CrMnRbS2 [P42/mmc, tetragonal] | r²SCAN | V/N 22 A^3/atom
BaLiI3 [P21/m, monoclinic] | r²SCAN | V/N 39 A^3/atom
Ba2AgNbO6 [Fm-3m] | r²SCAN | V/N 14 A^3/atom
CrLi2O4 [Pmn21, orthorhombic] | GGA-PBE | V/N 13 A^3/atom; vs observed: CrLi2O4 (R-3): volume = 12.68 Å³/atom (diffraction)
ordered MnSe0.4S0.6 [R3m, rhombohedral] | HSE | V/N 24 A^3/atom
Ta3B8 [P6/mmm, hexagonal] | GGA-PBE | V/N 10 A^3/atom
Al3Au2CuMg3 [P-62m, hexagonal] | r²SCAN | V/N 17 A^3/atom
NiNa3H5 [P4/nmm, tetragonal] | r²SCAN | V/N 11 A^3/atom